InNb4Se4Te4 [F-43m, no. 216]
functional: DFT (r2SCAN)
mean atomic volume: 26.9 Å^3/atom

Pb2InGa3O8 [R-3m]
functional: DFT (r2SCAN)
mean atomic volume: 13.2 Å^3/atom

β-beryllium monoxide
functional: DFT-PBEsol
mean atomic volume: 7.2 Å^3/atom
experiment: volume 6.97 Å³/atom (diffraction)

Nb3Rh7 [C2/m, no. 12]
functional: DFT-PBEsol
mean atomic volume: 14.5 Å^3/atom

Cu4Nb3Ti4W [I4mm, no. 107]
functional: PET-OMat-S (machine-learned potential)
mean atomic volume: 15.5 Å^3/atom

Ba6F2NO3 [C2/m, no. 12]
functional: DFT (r2SCAN)
mean atomic volume: 21.7 Å^3/atom

Rh3Sn [Pm-3m, no. 221]
functional: SCAN+rVV10
mean atomic volume: 14.9 Å^3/atom

Al4NiPtRu2 [Cmmm, no. 65]
functional: SevenNet-l3i5 (machine-learned potential)
mean atomic volume: 13.4 Å^3/atom

ordered GeTe0.5Se0.5 [P2/m, no. 10]
functional: rVV10
mean atomic volume: 27.8 Å^3/atom

Hf2CrRh [P4/mmm]
functional: MACE-MPA-0 (machine-learned potential)
mean atomic volume: 17.0 Å^3/atom

Cs2OsCl6 [Fm-3m]
functional: DFT (r2SCAN)
mean atomic volume: 30.2 Å^3/atom

Ba2N3P [Cmcm, no. 63]
functional: DFT (r2SCAN)
mean atomic volume: 17.2 Å^3/atom

La4PtNi3 [Pmm2]
functional: PET-OMat-S (machine-learned potential)
mean atomic volume: 23.5 Å^3/atom

BeHg2PbS4 [P-42m]
functional: DFT (r2SCAN)
mean atomic volume: 24.4 Å^3/atom

zinc-blende ZnS [F-43m, no. 216]
functional: optB88-vdW
mean atomic volume: 20.2 Å^3/atom
experiment: volume 19.09 Å³/atom (diffraction)

BiPt2Sn [P-6m2, no. 187]
functional: DFT-PBEsol
mean atomic volume: 21.3 Å^3/atom